Computed values

1. AuAg8In2Sb [Amm2], +0.8% biaxial strain in the (001) plane: GGA-PBEsol mean atomic volume 18.4 Å^3/atom
2. LiPt2CuO6 [R32]: AM05 (remark: doubtful) mean atomic volume 10.2 Å^3/atom
3. TiMoN2 [P63/mmc]: GGA-PBE mean atomic volume 9.9 Å^3/atom
4. AgInSTe [I212121]: rev-vdW-DF2 mean atomic volume 29.4 Å^3/atom
5. ordered Ga0.8In0.2N [R-3m]: GGA-PBEsol mean atomic volume 10.0 Å^3/atom
6. NbWSe4 [P-6m2]: PBE+D3(BJ) mean atomic volume 20.5 Å^3/atom
7. ordered In0.25Ga0.5Al0.25Sb [Pmm2], at 4 GPa: r²SCAN mean atomic volume 28.5 Å^3/atom
8. RbCuMnS2 [I-4m2], +1% biaxial strain in the (100) plane: GGA-PBEsol mean atomic volume 20.5 Å^3/atom
9. ordered Ge0.5Si0.5O2 [C2221]: GGA-PBEsol mean atomic volume 14.6 Å^3/atom
10. ordered TiSi0.75Ge0.25 [C2/m]: GGA-PBE mean atomic volume 15.0 Å^3/atom
11. Mn2Fe2PdNi3 [Pmmm], +0.75% uniaxial strain along [010]: MACE-MPA-0 (machine-learned potential) mean atomic volume 12.4 Å^3/atom
12. zinc germanium nitride [P3m1]: PET-MAD-S 1.6 (machine-learned potential) mean atomic volume 11.5 Å^3/atom [observed: ZnGeN2 (Pna21): volume = 11.40 Å³/atom (diffraction)]